Computed values

When SnPb5Si2 [I-4] is calculated with PET-OMAD-S (machine-learned potential), the polycrystalline shear modulus in the Voigt-Reuss-Hill approximation is 15.96 GPa, the Hill Young's modulus EH is 41.85 GPa, the elastic constant C11 is 51.58 GPa, the elastic constant C12 is 29.42 GPa, the elastic constant C13 is 30.28 GPa and the elastic constant C33 is 49.31 GPa.
We ran MS-B86bl on W3VC2N2 [R-3m] (remark: doubtful: it includes the strain energy of another functional's geometry) and found that its E_form is 0.09 eV per atom.
When MgAu2Sn [P4/mmm] is calculated with SevenNet-l3i5 (machine-learned potential), the E_form is -0.32 eV per atom.
We ran PET-OMAD-S (machine-learned potential) on NbW2C2 [R-3m] and found that its polycrystalline shear modulus in the Voigt-Reuss-Hill approximation is 77.89 GPa, its Hill Young's modulus EH is 214.7 GPa, its elastic constant C11 is 425.1 GPa, its elastic constant C12 is 203.4 GPa, its elastic constant C13 is 230.8 GPa and its elastic constant C33 is 475.3 GPa.
We ran PBEsol on AgPt3 [Pmmm] (in the RhPt3 lattice) and found that its average DOS within approximately ±0.2 eV of the Fermi level is 1.262 states/eV per atom and its mean magnitude of the group velocity on the Fermi surface is 3.042 10⁵ m/s.
When LaSc2Cu [P4mm] is calculated with r²SCAN+SOC, the E_form is -0.03 eV per atom.
We ran SOGGA on ordered Mg0.5Cd0.5O [R3m] and found that its elastic constant C33 is 208.4 GPa, its elastic constant C44 is 21.59 GPa, its νH is 0.385, its aggregate compressional wave velocity VP is 5.374 km/s, its S-wave velocity of the polycrystalline material is 2.327 km/s and its Debye characteristic temperature from elastic data is 325.4 K.
When Cs2Na2OIBr [I4mm] is calculated with HSE06, the volume per atom is 33.5 Å³/atom.
We ran PET-OMat-S (machine-learned potential) on BaSr2S3 [P-3m1] and found that its E_form is -2.12 eV per atom.
When Rb2Na2TiSe4 [C222] is calculated with r²SCAN (remark: doubtful), the average electron effective mass is 2.15 m_e.
When ZrNbRu2 [P4/mmm] is calculated with HSE06, the volume per atom is 16.2 Å³/atom.
We ran r²SCAN on B2 ScRu [Pm-3m] and found that its volume per atom is 16.4 Å³/atom. Experimentally, it has a volume of 16.43 Å³/atom (diffraction).
We ran HSE06 on Au2Se [P-3m1] and found that its calculated band gap is 0.00 eV.
We ran GFN1-xTB (tight binding) on B3NP2 [Imm2] and found that its volume per atom is 9.7 Å³/atom.
When Cs2KRhF6 [Fm-3m] is calculated with r²SCAN, the volume per atom is 18.6 Å³/atom.
We ran HISS on PtPd2Ga [Fmmm] and found that its average DOS within approximately ±0.4 eV of the Fermi level is 0.313 states/eV per atom.
We ran vdW-DF2 on Mo2CuRh [Pmm2] and found that its average DOS within approximately ±0.2 eV of the Fermi level is 0.733 states/eV per atom and its mean magnitude of the group velocity on the Fermi surface is 3.996 10⁵ m/s.
We ran PET-MAD-S 1.6 (machine-learned potential) on In2AlAs2Sb [I-4m2] (P = 6 GPa) and found that its mean phonon thermal conductivity κph at a temperature of 300 K is 7.443 W/(m K), its 300 K lattice thermal conductivity (LTC) transverse to the c axis is 8.700 W/(m K) and its direction-averaged lattice contribution to the thermal conductivity at 300 K with every element isotopically pure is 7.461 W/(m K).
We ran HSE06 on SrCr2C2 [I4/mmm] (+1% biaxial strain in the (001) plane, other dimensions held) and found that its calculated band gap is 0.00 eV.
When FrKBr2 [R-3m] (on the lattice of FrKI2) is calculated with vdW-DF2, the calculated band gap is 3.15 eV.
We ran HSE06 on AuCd2AlSe4 [I-42m] (in the AgCd2AlSe4 lattice) and found that its softest optical mode frequency at q = 0 (negative if unstable) is 11.40 cm⁻¹.
We ran HSE06 on hcp Pt [P63/mmc] and found that its mean magnitude of the group velocity on the Fermi surface is 5.681 10⁵ m/s.
We ran r²SCAN on MnGaGe [P4/nmm] (-1.2% biaxial strain in the (100) plane) and found that its c-axis length is 5.825 angstrom, its density is 7.025 g/cc, its average nearest-neighbor distance is 2.499 angstrom, its distance from gallium to the closest atom in its first coordination shell is 2.463 angstrom, its maximum distance from Ga to its first-shell neighbors is 2.831 angstrom and its out-of-plane strain ε⊥ for the (100) orientation is 0.619 %. In experiments on unstrained MnGaGe (Cu2Sb type, P4/nmm), a = 3.963, c = 5.895 Å.
We ran r²SCAN on Li5AuCu4 [Cmmm] and found that its average DOS within approximately ±0.2 eV of the Fermi level is 0.286 states/eV per atom.